How well do first-principles methods describe Cu2Se (F-43m)?

Lattice constant a
- calculated, PBE: 5.818 Å
- measured: 5.84 Å (cubic F-43m)

Volume
- calculated, PET-MAD-S 1.6 (machine-learned potential): 15.83 Å³/atom
- calculated, PBE: 16.41 Å³/atom
- calculated, PBEsol: 15.32 Å³/atom
- measured: 16.60 Å³/atom (diffraction)